Within HSE06, MgGeO3 ilmenite is found to have a calculated E_g of 5.94 eV. In the lab, MgGeO3 (Pbca) shows an optical gap of 5.68 eV (polycrystal, 295 K, diffuse reflectance).
Within HSE06, ferroelectric LiNbO3 is found to have a calculated E_g of 5.13 eV. As measured, it has an optical gap of 3.8 eV (optical absorption).